Calculated properties

Compound & Space group & System & Method & Remark & Result & lab value \\
\hline
WMo3O12 & Pm & +1.5% [010]/[100] shear strain & rev-vdW-DF2 & - & ⟨d_NN⟩ 1.778 Å; min. Mo–1NN distance 1.680 Å; longest Mo–neighbour distance in the first coordination sphere 2.130 Å & - \\
MoReS4 & C2/m & uniaxially strained by -2% along [001] & r2SCAN+D3(BJ) & - & a-axis length 25.16 Å; unit-cell parameter b 3.168 Å; lattice constant c 5.399 Å; D_calc 6.484 g cm⁻³; ⟨d_NN⟩ 2.378 Å; min. S–1NN distance 2.355 Å & - \\
CsCl-type iron monoaluminide & - & uniaxially strained by -1% along [001] & GGA-PBEsol & - & total magnetic moment per atom 0.35 μB per atom & - \\
YScAl2N4 & P4/mmm & - & GGA-PBEsol & - & electron effective mass m* 0.26 m0 & - \\
Mg4CdO5 & Immm & at 2 GPa & mBJ & - & calculated smallest valence-to-conduction band gap at the same k-point 4.753 eV & - \\
nickeline (nickel arsenide) & - & ε_biax = +2% in the (10-10) plane & GGA-PBEsol & - & softest optical mode frequency at q = 0 (negative if unstable) 109.6 cm-1 & - \\
alpha-GeTe & R3m & +0.5% uniaxial strain along [11-20] & PET-MAD-S 1.6 (machine-learned potential) & - & elastic strain energy 0.136 meV/atom; σ (uniaxial, tension positive) 0.307 GPa & - \\
tin carbide & P63mc & - & PET-MAD-S 1.6 (machine-learned potential) & - & average volume per atom 16.1 Å3/atom & - \\
YLaAl2O6 & P-3m1 & - & MACE-MPA-0 (machine-learned potential) & - & c44 114.7 GPa; Poisson's ratio from the Hill-averaged bulk and shear moduli 0.389 & - \\
BaPbZr2O6 & Pmm2 & - & GGA-PBEsol & - & formation enthalpy -2.94 eV atom⁻¹ & - \\
copper antimony ditelluride & R-3m & - & MACE-MPA-0 (machine-learned potential) & - & formation enthalpy -0.03 eV atom⁻¹ & - \\
CuTaO3 & R-3c & - & GGA-PBE & doubtful & direction-averaged hole mass m_h (harmonic mean) 2.325 m0 & - \\
Cd7HgSe8 & Cm & - & GGA-PBEsol & - & formation enthalpy -0.51 eV atom⁻¹ & - \\
A-type Lu2O3 & P-3m1 & +1.6% uniaxial strain along [0001] & GGA-PBEsol & - & calculated smallest valence-to-conduction band gap at the same k-point 3.691 eV & unstrained Lu2O3 (Ia-3): band gap = 5.5 eV \\
Pb2ZrHfO6 & P4mm & - & SevenNet-l3i5 (machine-learned potential) & without LO-TO splitting & top zone-centre optical mode 716 cm-1 & - \\
BiSbSe3 & R3m & at 2 GPa & MACE-MPA-0 (machine-learned potential) & - & average volume per atom 25.9 Å3/atom & - \\
KLiTa2O6 & R3 & - & GGA-PBEsol & - & average volume per atom 12.3 Å3/atom & - \\
Gd2ZnIrO6 & P21/c & - & PBE+U & - & average volume per atom 12.2 Å3/atom & - \\
TaNb3N4 & R-3m & at 3 GPa & GGA-PBEsol & - & average volume per atom 10.4 Å3/atom & - \\
rock-salt hafnium nitride & Fm-3m & - & GGA-PBE & without LO-TO splitting & top zone-centre optical mode 490 cm-1 & - \\
WMoN2 & Pmm2 & - & PET-OMat-S (machine-learned potential) & - & formation enthalpy -0.31 eV atom⁻¹ & - \\
Mo2SSe3 & P-6m2 & - & GGA-PBE & doubtful: it includes the strain energy of another functional's geometry & formation enthalpy -0.71 eV atom⁻¹ & - \\
bcc niobium & - & ε_biax = -0.75% in the (001) plane & GFN1-xTB (tight binding) & - & average volume per atom 18.9 Å3/atom & unstrained Nb (Im-3m): volume = 18.07 Å³/atom (diffraction) \\
TaVO5 & Pm & - & GGA-PBE & - & a-axis length 3.838 Å; unit-cell parameter b 3.679 Å; lattice constant c 6.521 Å; D_calc 5.728 g cm⁻³; ⟨d_NN⟩ 1.830 Å; ∠(a, c) of the conventional cell 100.9 degrees & - \\